orthorhombic Nb3O7F (Cmmm, #65) was studied in DFT (PBE), where its D_calc equals 5.026 g/cm³, its mean NN distance equals 1.979 Å, its a equals 6.505 Å, its cell length b equals 10.78 Å, its unit cell dimension c equals 3.862 Å and its Nb-site bond distance averaged over the first neighbor shell equals 2.030 Å. In experiments on Nb3O7F (Cmmm), the density is 4.37 g/cm³ (orthorhombic, calculated from X-ray cell) and a = 20.679, b = 3.834, c = 3.926 Å (orthorhombic Nb3O7F, Cmmm setting, powder XRD, on the paper's own axes).
An atomically thin sheet of copper(II) telluride (under an in-plane biaxial strain of +0.5%) was studied in r2SCAN meta-GGA, where its calculated bandgap equals 0.00 eV.
W2Si (I4/mcm) was studied in PET-OMat-S (machine-learned potential), where its cell volume per atom equals 14.7 Å³/atom.
Within DFT (PBEsol), an atomically thin sheet of PtAsF (in-plane uniaxial ε = +3%, ⊥ shortest lattice translation, other dimensions kept constant) is found to have a mean NN distance of 2.338 Å, a vertical distance between the top and bottom atoms of 2.486 Å, a smallest first-neighbour distance of platinum of 2.309 Å and a maximum first-shell bond length around platinum of 2.406 Å.
Within DFT (PBEsol), orthorhombic In7Au4Sb (Amm2, #38) (+3% uniaxial deformation along [010]) is found to have a maximum first-shell bond length around antimony of 2.890 Å and an average Poisson strain of -1.043 %.
Within DFT (PBEsol), rhombohedral SbBN2 (R3m, #160) ((0001) plane strained biaxially by -2.4%) is found to have an electronic DOS in a window of about ±0.2 eV centered on the Fermi energy of 0.212 states/eV per atom, a ⟨v_F⟩ of 5.220 10⁵ m/s and an average in-plane normal stress (+ tensile, − compressive) of -14.15 GPa.
δ-lithium aluminum oxide was studied in DFT (PBEsol), where its hole conductivity effective mass (directional harmonic mean) equals 1.333 m0.
Within DFT (PBEsol), orthorhombic PdPt3Si4 (Pmc2_1, #26) is found to have a maximum first-shell bond length around palladium of 2.899 Å.
cubic Zr2SrBaO6 (Fm-3m, #225) was studied in DFT (PBEsol), where its formation enthalpy equals -3.35 eV/atom.
Within r2SCAN meta-GGA, cubic ordered Si0.875Ge0.125 (P-43m, #215) (+2.4% equibiaxial strain in (001), other strain components zero) is found to have a calculated smallest direct gap of 0.544 eV.
tetragonal Ga2Mn3V3N2 (P-4m2, #115) ((110) plane strained biaxially by -1.5%) was studied in DFT (PBE), where its a equals 3.875 Å, its unit cell dimension c equals 7.610 Å, its D_calc equals 7.050 g/cm³, its mean NN distance equals 2.066 Å, its smallest first-neighbour distance of gallium equals 2.653 Å and its maximum first-shell bond length around gallium equals 2.780 Å.
Within DFT (PBE), tetragonal B2S2Te (I4_1md, #109) is found to have a cell volume per atom of 17.1 Å³/atom.